{"compound": "Ca2 In1 Pt2", "space_group": "C2/c, monoclinic", "method": "BEEF-vdW", "volume [A^3/atom]": 23.7}
{"compound": "Co5 Mn1", "space_group": "P4/mmm, tetragonal", "system": "(101) face, 9.5 Å slab", "method": "DFT (r2SCAN)", "remark": "doubtful: it includes the strain energy of another functional's geometry", "specific surface energy [J/m2]": 2.58}
{"compound": "Hf3 Rh2 Zr1", "space_group": "P4/mmm, tetragonal", "system": "neutral antisite Zr on the Hf sublattice (13-fold site), 24-atom cell, chemical potentials of the pure elements", "method": "DFT-PBEsol", "formation energy E_f [eV]": 0.03}
{"compound": "Ir1 Pt4 Sc5", "space_group": "P4/mmm, tetragonal", "system": "(101) face, 12.8 Å slab", "method": "hybrid DFT (HSE06)", "electron work function [eV]": 3.57}
{"compound": "Ba1 Si1 Sr1", "space_group": "Pnma, orthorhombic", "method": "DFT-PBEsol", "remark": "without LO-TO splitting", "top zone-centre optical mode [cm^-1]": 219}
{"compound": "AuAlS2", "space_group": "P2/c", "system": "(110) surface, 15.7 Å film", "method": "optPBE-vdW", "calculated energy gap [eV]": 1.15}
{"compound": "C8 Ta5 Ti3", "space_group": "R3m, rhombohedral", "system": "Nb at the Ta position (site 3 of 5), dopant: Nb, 6.67%", "method": "DFT (r2SCAN)", "unit cell dimension a [Å]": 3.127, "lattice parameter c [Å]": 61.10, "mean dopant–neighbour distance over the 6 closest atoms [Å]": 2.231, "lattice volume change on a per-atom basis [%]": 0.045}
{"compound": "Sn2Si4CGe5", "space_group": "R3", "method": "DFT (r2SCAN)", "mean density of states in a window of roughly ±0.4 eV centred on EF [states/eV per atom]": 0.101}
{"compound": "La4 Pt1", "space_group": "I4/m, tetragonal", "system": "neutral interstitial H, 25-atom cell, chemical potentials of the pure elements", "method": "DFT-PBEsol", "formation energy E_f [eV]": -0.72}
{"compound": "Nb1 S6 Se2 W3", "space_group": "P3m1, trigonal", "system": "neutral missing Nb atom, 48-atom cell, chemical potentials of the pure elements", "method": "optB88-vdW", "remark": "doubtful: it includes the strain energy of another functional's geometry", "formation energy E_f [eV]": 5.25}
{"compound": "Cu1 Ga1 Ge1 Zr1", "space_group": "P4/nmm, tetragonal", "system": "Zn at the Cu position, 1 out of 8", "method": "DFT (r2SCAN)", "unit cell dimension a [Å]": 3.824, "lattice parameter c [Å]": 9.081, "mean dopant–neighbour distance over the 12 closest atoms [Å]": 2.753, "lattice volume change on a per-atom basis [%]": 0.439}
{"compound": "Sn1 Ti1 Zr1", "space_group": "I4/mmm, tetragonal", "system": "(100) face, 4.0 Å slab", "method": "hybrid DFT (HSE06)", "calculated energy gap [eV]": 0.00}
{"compound": "Co1 Fe2 Ni3", "space_group": "Cmmm, orthorhombic", "system": "(010) face, 15.7 Å slab", "method": "DFT (r2SCAN)", "electron work function [eV]": 4.70}
{"compound": "Cs1 Nb1 Te4 Tl2", "space_group": "I-42m, tetragonal", "system": "(001) face, 9.0 Å slab", "method": "DFT-PBEsol", "EA [eV]": 3.56}
{"compound": "Au1 Cu1", "space_group": "I41/amd, tetragonal", "method": "DFT (r2SCAN)", "volume [A^3/atom]": 14.6, "measured": "Au1 Cu1 (P4/mmm): volume 14.39 Å³/atom (diffraction)"}
{"compound": "Pt1 Rh1 Sc1 Y1", "space_group": "P4mm, tetragonal", "system": "(110) face, 4.7 Å slab", "method": "hybrid DFT (HSE06)", "calculated energy gap [eV]": 0.00}
{"compound": "Bi1 Pd4 Sb1 Sr2", "space_group": "C2/c, monoclinic", "method": "hybrid DFT (HSE06)", "calculated energy gap [eV]": 0.00}
{"compound": "As1 Se5 Y6", "space_group": "C2/m, monoclinic", "system": "(010) face, 6.0 Å slab", "method": "DFT-PBEsol", "specific surface energy [J/m2]": 0.96}
{"compound": "Br1 Co1 Te1", "space_group": "C2/m, monoclinic", "system": "neutral Co interstitial, 36-atom cell, chemical potentials of the pure elements", "method": "vdW-DF", "remark": "doubtful: it includes the strain energy of another functional's geometry", "formation energy E_f [eV]": 1.63}
{"compound": "plumbic oxide (PbO2)", "space_group": "Pnma, orthorhombic", "system": "Hf at the Pb position, 1 out of 8", "method": "DFT-PBEsol", "energy of substitution [eV]": -7.68}
{"compound": "Hf1 Mo1 O8 V2", "space_group": "Cmm2, orthorhombic", "system": "(010) face, 10.0 Å slab", "method": "DFT-PBEsol", "electron work function [eV]": 4.83}
{"compound": "Bi1 I1 O4", "space_group": "Pca21, orthorhombic", "method": "r²SCAN+rVV10", "ΔHf [eV per atom]": -0.93}
{"compound": "Br2 Cl4 Cs2 Te1", "space_group": "I4/mmm, tetragonal", "method": "DFT (LDA)", "direction-averaged hole mass mh (harmonic mean) [m_e]": 1.720}
{"compound": "Co2 Ge1 La5", "space_group": "Fmmm, orthorhombic", "method": "DFT-PBEsol", "mean density of states in a window of roughly ±0.4 eV centred on EF [states/eV per atom]": 0.937}